DFT results

We ran HSE06@PBE on orthorhombic bismuth selenide iodide (BiSeI) (Pnma) and found that its theoretical minimum direct band gap is 2.245 eV. Experimentally, BiSeI (Pnma) has a smallest direct gap of 1.39 eV (film, room-temperature photoluminescence peak).